## Ca$_{3}$(TeO$_{3}$)$_{2}$Br$_{2}$ (space group C2/m, monoclinic)
r2SCAN+rVV10 results
volumetric mass density: 3.97 g/cm3
energy relative to competing phases: 60 meV/atom
cohesive energy E$_{c}$: 4.63 eV per atom

## alpha-Al2O3 (space group R-3c), Rh on Al's site
r2SCAN, against HSE06's band edges results
donor CTL below the CB minimum: 6.15 eV
acceptor ionization energy ΔE$_{A}$ from the valence band edge: 5.58 eV
depth ΔE of the deepest defect level from the closer of E$_{c}$ and E$_{v}$: 2.51 eV
defect-related photoluminescence (PL) peak energy: 4.08 eV
classical capture barrier: 2.78 eV

## α-Co$_{2}$P$_{2}$O$_{7}$ (space group P2$_{1}$/c, monoclinic)
r2SCAN+U results
largest atomic magnetic moment: 2.65 Bohr magnetons
μ$_{0M}$: 0.00 T
energy gain of the FM state over the most stable alternative spin configuration: -3 meV per magnetic atom

## Ca7CuNi12O32 (space group Cm)
r2SCAN+U results
remark: the magnetic order is undecided
magnetic moment: 0.0 μB per atom

## Ru$_{2}$NbAl (110) (space group Fm$\bar{3}$m, cubic)
RPBE results
RPBE adsorption energy of C: 1.49 eV

## scheelite HoVO$_{4}$
r2SCAN meta-GGA results
cell volume per atom: 12 Å^3/atom
experiment: HoVO4 (I41/amd): volume = 13.30 Å³/atom (diffraction)

## MgZr3Tc2 (space group P4/mmm)
r2SCAN meta-GGA results
bulk elastic modulus: 101 GPa

## Sc2GeO5 (space group C2/c), (100) surface
band alignment (HSE06, as a correction to r2SCAN) results
remark: about 0.3 eV more on a face of like energy
lower of the electron and hole barriers from InP (HSE06, most stable facet): 2.09 eV

## VAl$_{35}$As$_{18}$P$_{18}$ (space group Pm, monoclinic)
r2SCANh results
computed band gap E$_{g}$: 1.9 eV

## MgB2O4 (space group C2/c), neutral B vacancy, B-rich
r2SCAN meta-GGA results
E$_{form}$: 10.4 eV

## Ca3GaO (space group Pm-3m)
r2SCAN meta-GGA results
cell volume per atom: 22 Å^3/atom

## Hf$_{3}$Cu$_{2}$ (space group P4$_{2}$/mnm, tetragonal), ISPIN = 1
r2SCAN+rVV10 results
cell volume per atom: 18 Å^3/atom